* C8H4Cr2O8P2 in Cmce: r²SCAN+rVV10 volume 13.6 Å³/atom; vs measured: volume = 14.39 Å³/atom (123 K, diffraction)
* CsLuCl2Br2 in R3m, at 1.5 GPa: GGA-PBEsol volume 30.7 Å³/atom
* C5H5ClIAs in P21/m, at 3 GPa: PBEsol+D3(BJ) volume 12.4 Å³/atom
* MgSe$_{4}$Tl$_{2}$ in P$\bar{4}$2m: PET-OMat-S (machine-learned potential) volume 30.8 Å³/atom
* HfRh$_{5}$ in Cmmm: GGA-PBEsol volume 14.5 Å³/atom
* Ni$_{3}$Pb$_{4}$PdPt$_{4}$ in I4mm, +3% biaxial strain in the (100) plane: PET-OMat-S (machine-learned potential) volume 18.4 Å³/atom
* As$_{2}$Zn in I4$_{1}$22: GGA-PBEsol volume 20.8 Å³/atom; vs measured: As2Zn (P21/c): volume = 23.29 Å³/atom (diffraction)
* Mg$_{2}$S$_{5}$Zn$_{3}$ in Imm2: HSE06 volume 21.0 Å³/atom